Simulation summary

Task: estimate the PBEsol+DMFT result for CrW3 (Pm-3n).
Answer: largest lasting moment of a d shell in the paramagnet 0.202 μB, largest instantaneous moment of a d shell 1.998 μB and mass enhancement of the quasiparticles 1.132

Task: estimate the r2SCAN result for NbWMoSi6 (Fmm2).
Answer: phonon-limited resistivity at 300 K 20 μΩ cm

Q: What does r2SCAN+D3(BJ) give for Al2NP (R3m) (-1.2% biaxial strain in the (0001) plane)?
A: The calculated band gap is 0.0 eV.

Q: What does LDA give for AlGa2InN2As2 (Pm)?
A: The density of states within about 0.2 eV of the Fermi level is 0.171 states/eV per atom.

In the lab, unstrained Pd (Fm-3m) shows a plasma energy of 5.46 eV (Drude fit by eye to infrared optical constants).
Task: estimate the AM05 result for face-centered cubic palladium (uniaxially strained by +2.4% along [110]).
Answer: density of states within about 0.2 eV of the Fermi level 2.176 states/eV per atom, mean Fermi velocity 2.994 10⁵ m/s, Drude plasma energy (mean over directions) 7.510 eV, resistivity times mean free path, ρλ (mean over directions) 4.019 10⁻¹⁶ Ω m², energy relative to the unstrained cell 3.378 meV/atom and uniaxial stress, positive in tension 2.795 GPa

Task: estimate the HSE06 result for Co4AlNb (F-43m).
Answer: density of states within about 0.2 eV of the Fermi level 0.564 states/eV per atom

In experiments on MgTe (zincblende, F-43m), the band gap is 3.4 eV (direct, low temperature).
Q: What does evGW0@PBEsol give for MgTe (P-3m1)?
A: The calculated smallest direct gap is 3.276 eV.

Q: What does r2SCAN give for Ga3Ni3Co3ZrHf2 (Imm2)?
A: The density of states within about 0.4 eV of the Fermi level is 0.268 states/eV per atom, the spin polarisation near the Fermi level is 31.48 % and the largest spin moment on one atom is 1.499 μB.

Task: estimate the HSE06 result for CrReB2 (Amm2).
Answer: transverse speed of sound in a polycrystal 4.071 km/s and elastic Debye temperature 648.4 K

When unstrained ZnTe (P63mc) is measured, the volume is 27.59 Å³/atom (diffraction).
Task: estimate the PET-MAD-S 1.6 (machine-learned potential) result for wurtzite zinc telluride (P6_3mc) (+0.75% biaxial strain parallel to (10-10)).
Answer: volume 29 Å³ per atom

Task: estimate the PBEsol result for PtHf3S7Te (R3m) (remark: doubtful: the gap is so narrow that the bands may be inverted).
Answer: electron effective mass 0.53 electron masses

Task: estimate the PBEsol result for BaLi2Te2 (I4/mmm) (remark: doubtful).
Answer: static dielectric constant 17

Measurements on SiAs (C2/m) find a band gap of 1.45 eV (powder, diffuse reflectance).
Q: What does r2SCAN+D3(BJ) give for monoclinic silicon monoarsenide (C2/m)?
A: The calculated band gap is 1.2 eV.

Task: estimate the WC result for AgBaC2 (P4/mmm).
Answer: density of states within about 0.2 eV of the Fermi level 0.960 states/eV per atom, elastic constant C11 172.5 GPa, elastic constant C12 74.60 GPa, elastic constant C13 38.47 GPa, elastic constant C33 94.74 GPa and elastic constant C44 28.70 GPa

Q: What does rSCAN give for HfAu (P4/nmm)?
A: The volume is 19 Å³ per atom.

Q: What does BEEF-vdW give for AlIn3PNSb2 (Pm)?
A: The volume is 26 Å³ per atom.

Q: What does HSE06 give for B2 nickel monoaluminide (remark: without LO-TO splitting)?
A: The highest zone-center phonon is 292 cm⁻¹.

Task: estimate the PBEsol result for zinc silicon diphosphide (Pna2_1).
Answer: volume 19 Å³ per atom

Task: estimate the PBEsol result for GaCo2La (R-3m).
Answer: formation energy -0.3 eV per atom

Q: What does r2SCAN give for Mg2SeTe (R-3m)?
A: The lowest optical phonon at the zone centre (negative if imaginary) is 78.07 cm⁻¹.

Q: What does r2SCAN give for InBiS3 (P2_1/m) (-1.6% biaxial strain parallel to (010)) (remark: doubtful: two programs disagree under PBEsol)?
A: The lattice constant c is 9.873 Å.

Task: estimate the N12 result for Nb8AsP7 (Cmm2) (pressurized to 3 GPa).
Answer: volume 15 Å³ per atom

Q: What does r2SCAN+D3(BJ) give for Ca4AsSbO (I4mm) (+1.6% biaxial strain parallel to (100))?
A: The volume is 24 Å³ per atom.

Q: What does r2SCAN+D3(BJ) give for BTe (P-3m1) (remark: doubtful: two programs disagree under rev-vdW-DF2)?
A: The lattice thermal conductivity along the c axis at 300 K is 2.185 W/(m K) and the mean lattice thermal conductivity at 300 K with a single isotope of each element is 67.44 W/(m K).

Task: estimate the MACE-MPA-0 (machine-learned potential) result for GaAgSO5 (C2/c).
Answer: volume 12 Å³ per atom

Q: What does r2SCAN give for Nb4Zr (C2/m)?
A: The lowest optical phonon at the zone centre (negative if imaginary) is 44.08 cm⁻¹.

Task: estimate the PBEsol result for Hg2AgAlS4 (I-42m).
Answer: formation energy -0.5 eV per atom

Task: estimate the PET-OMat-S (machine-learned potential) result for BiNbHf2 (P4/mmm).
Answer: lowest optical phonon at the zone centre (negative if imaginary) 90.10 cm⁻¹

Task: estimate the PBEsol result for BaCaMo4O8 (Amm2) (+3.6% uniaxial strain along [001]) (remark: without LO-TO splitting).
Answer: highest zone-center phonon 643 cm⁻¹

Task: estimate the rVV10 result for BiInSe (P2_1/m) (remark: without LO-TO splitting).
Answer: highest zone-center phonon 191 cm⁻¹

Task: estimate the vdW-DF-C09 result for Sr5Ba3Ge16 (Pm).
Answer: hole mass (harmonic mean over directions) 0.316 m_e

Task: estimate the optB88-vdW result for GaCu2Zr (Fm-3m) (uniaxial ε_[111] = -2.25%, ε_⊥ = 0).
Answer: density of states within about 0.2 eV of the Fermi level 0.303 states/eV per atom, mean Fermi velocity 7.309 10⁵ m/s, energy relative to the unstrained cell 5.699 meV/atom and uniaxial stress, positive in tension -5.762 GPa